Computed values

With DFT (PBE), we obtain for the (112̄0) facet of AlGaNP (#156) (film thickness 3.5 Å) a calculated minimum vertical band gap of 2.506 eV.
Calculations on a freestanding sheet of O1-nickel(IV) oxide (#164) (2 monolayers) with HSE03 yield a calculated minimum vertical band gap of 2.704 eV.
With optB86b-vdW, we obtain for the (0001) surface of Rb3Bi (P63/mmc) (5.8 Å film) (remark: doubtful: the gap is so narrow that the bands may be crossed or inverted) a calculated minimum vertical band gap of 0.243 eV.
Calculations on KCaCO3F (P-6m2) with DFT (PBE) yield a calculated minimum vertical band gap of 4.402 eV.
Calculations on a freestanding sheet of AsSbSTe₂ (#160) (2 monolayers) with PBE0@PBE yield a calculated minimum vertical band gap of 1.442 eV.
Calculations on phase III nitrate of potash with PBE0@PBE yield a calculated minimum vertical band gap of 5.958 eV.
Calculations on the (010) facet of Ga₂InP₂As (#44) (film thickness 8.0 Å) with DFT (PBEsol) yield a calculated minimum vertical band gap of 1.132 eV.
Calculations on the (112̄0) facet of AlInPAs (#156) (film thickness 8.2 Å) with hybrid DFT (HSE06) yield a calculated minimum vertical band gap of 2.517 eV.
With DFT (LDA), we obtain for the (110) facet of elemental silicon (H-terminated 3.8 Å slab) a calculated minimum vertical band gap of 2.065 eV. Experiment gives bulk Si (Fd-3m) a smallest direct gap of 3.5 eV (single crystal, approximate).
Calculations on the (11-20) surface of wurtzite CdSe (P63mc) (4.3 Å film) with HSE06@PBE yield a calculated minimum vertical band gap of 2.968 eV. When bulk CdSe (P63mc) is measured, the band gap is 1.73 eV (bulk).
With TPSS, we obtain for a freestanding sheet of γ-indium(II) selenide (2 monolayers) a calculated minimum vertical band gap of 1.211 eV. In experiments on bulk InSe (rhombohedral, R3m), the smallest direct gap is 1.35 eV.
Calculations on a freestanding sheet of MoWS₂Se₂ (#8) (1-layer slab) with PBE+D3(BJ) yield a calculated minimum vertical band gap of 1.538 eV. When MoWS2Se2 (alloy, P63/mmc) is measured, the optical gap is 1.74 eV (nanostructure, UV-Vis absorbance).
With revPBE, we obtain for Al₂GaAsSb₂ (#156) (remark: doubtful: the gap is so narrow that the bands may be crossed or inverted) a calculated minimum vertical band gap of 0.125 eV.
With LAK, we obtain for alpha-quartz SiO2 (P3221) a calculated minimum vertical band gap of 6.774 eV. As measured, SiO2 (P42/mnm) has an optical gap of 8.75 eV (single crystal, 290 K, optical absorption threshold).
Calculations on the (001) facet of lanthanum lutetium oxide (#62) (film thickness 8.7 Å) with DFT (PBE) yield a calculated minimum vertical band gap of 3.329 eV. In the lab, bulk LaLuO3 (perovskite, Pnma) shows an optical gap of 5.6 eV.
With HSE06@PBE, we obtain for the (010) surface of CaMgF4 (Cmmm) (10.7 Å film) a calculated minimum vertical band gap of 7.852 eV.
Calculations on Pb2TeS (R-3m) with DFT (r2SCAN) yield a calculated minimum vertical band gap of 0.912 eV.
Calculations on LaSO (Cmce) with PBEsol+D3(BJ) yield a calculated minimum vertical band gap of 1.944 eV.
With HSE06@PBE, we obtain for Cd₂SeTe (#156) a calculated minimum vertical band gap of 0.939 eV.
Calculations on a freestanding sheet of indium(II) sulfide (#194) (3 monolayers) with HSEsol yield a calculated minimum vertical band gap of 1.988 eV. Experimentally, bulk InS (Pnnm) has a smallest direct gap of 2.44 eV (single crystal, 300 K, optical measurements).
Calculations on TiSnO4 (I-4m2) with PBEsol+U yield a calculated minimum vertical band gap of 2.980 eV.
With hybrid DFT (HSE06), we obtain for the (110) surface of chalcopyrite CuGaSe2 (I-42d) (17.7 Å film) a calculated minimum vertical band gap of 1.811 eV. Experiment gives bulk CuGaSe2 (I-42d) a band gap of 1.65 eV (optical absorption).
Calculations on the (110) facet of indium monoarsenide (film thickness 6.6 Å) with RPBE yield a calculated minimum vertical band gap of 0.889 eV. When bulk InAs (F-43m) is measured, the band gap is 0.36 eV.
With hybrid DFT (HSE06), we obtain for the (112̄0) facet of In₂NP (#156) (film thickness 7.8 Å) a calculated minimum vertical band gap of 1.232 eV.
Calculations on ferroelectric orthorhombic hafnium(IV) oxide with HSE06@PBE yield a calculated minimum vertical band gap of 6.476 eV. In the lab, HfO2 (monoclinic, P21/c) shows a smallest direct gap of 5.61 eV (powder, 300 K, diffuse reflectance).
Calculations on a sheet of CdI2-type MgBr2 (P-3m1) (1 layer) with PBE+D2 yield a calculated minimum vertical band gap of 4.847 eV. In experiments on bulk MgBr2 (P-3m1), the band gap is 8.2 eV.
With HSE06@PBE, we obtain for the (11-20) surface of LaYO3 (P3m1) (3.8 Å film) a calculated minimum vertical band gap of 4.574 eV.
With HSE06@PBE, we obtain for the (112̄0) facet of GaInN₂ (#156) (film thickness 10.1 Å) a calculated minimum vertical band gap of 1.635 eV. When In0.5Ga0.5N (alloy, wurtzite, P63mc) is measured, the band gap is 1.75 eV (film, 295 K, optical absorption).
With DFT (PBEsol), we obtain for a freestanding sheet of Tl₂ClI (#38) (1-layer slab) a calculated minimum vertical band gap of 2.096 eV.
Calculations on the (001) facet of bronze-phase titanium(IV) oxide (film thickness 12.4 Å) with hybrid DFT (HSE06) yield a calculated minimum vertical band gap of 4.548 eV. As measured, bulk TiO2 (anatase, I41/amd) has a smallest direct gap of 3.5 eV.
With DFT (r2SCAN), we obtain for the (100) facet of ZnSrNF (#129) (film thickness 7.3 Å) a calculated minimum vertical band gap of 1.320 eV.
Calculations on a freestanding sheet of NbOBrI (#5) (1-layer slab) with HSE06@PBE yield a calculated minimum vertical band gap of 1.897 eV.